Computed values

Within PET-MAD-S 1.6 (machine-learned potential), Zr2Si (Pnma) is found to have an atomic volume of 19.9 A^3/atom. Experimentally, Zr2Si (I4/mcm) has a volume of 19.29 Å³/atom (diffraction).
Within DFT (r2SCAN), TaRb3SeTe3 (#36) (Cm site ordering, fraction of unlike pairs = 40%) is found to have an atomic volume of 42.2 A^3/atom.
Within DFT-LDA, PbO2 (#225) is found to have an atomic volume of 12.1 A^3/atom. As measured, PbO2 (P42/mnm) has a volume of 13.87 Å³/atom (diffraction).
Within DFT (r2SCAN), Sn4FeAl2O (P-3m1) is found to have an atomic volume of 19.3 A^3/atom.
Within SevenNet-0 (machine-learned potential), Al4PtNiCo10 (#44) (uniaxial strain ε = -3% along [100]) is found to have an atomic volume of 11.5 A^3/atom.
Within DFT (PBEsol), Lu2Ba2O5 (#46) is found to have an atomic volume of 17.5 A^3/atom.
Within rSCAN, B1 TaC ((001)-plane biaxial strain: +1.6%) is found to have an atomic volume of 11.4 A^3/atom. As measured, unstrained TaC (Fm-3m) has a volume of 11.04 Å³/atom (diffraction).
Within MEAM (force field), Ni14CoMn (#38) (uniaxial strain ε = -1.2% along [010]) is found to have an atomic volume of 11.0 A^3/atom.
Within DFT (PBEsol), K2CrSe2 (Ibam) (remark: not the ground state) is found to have an atomic volume of 29.3 A^3/atom.
Within DFT (r2SCAN), SnIn2CaO6 (#148) is found to have an atomic volume of 14.4 A^3/atom.
Ti3Al (P63/mmc) (+0.5% biaxial strain in the (11-20) plane) was studied in hybrid DFT (HSE06), where its atomic volume equals 16.5 A^3/atom. When unstrained Ti3Al (P63/mmc) is measured, the volume is 16.72 Å³/atom (300 K, diffraction).
SiF4 (#217) (at 2 GPa) was studied in CHGNet 0.3.0+D3(BJ) (machine-learned potential), where its atomic volume equals 13.4 A^3/atom.
CCl3F (Pnma) was studied in rVV10, where its atomic volume equals 21.7 A^3/atom.
ordered Zr0.5Hf0.5S1.75Se0.25 (#8) (at 8 GPa) was studied in PET-OMat-S+D3(BJ) (machine-learned potential), where its atomic volume equals 19.7 A^3/atom.
TiTa4Fe5 (P4/mmm) (+1.2% biaxial strain in the (001) plane) was studied in PET-OMat-S (machine-learned potential), where its atomic volume equals 14.3 A^3/atom.
Within DFT (PBEsol), CrScB4 (#65) is found to have an atomic volume of 8.7 A^3/atom.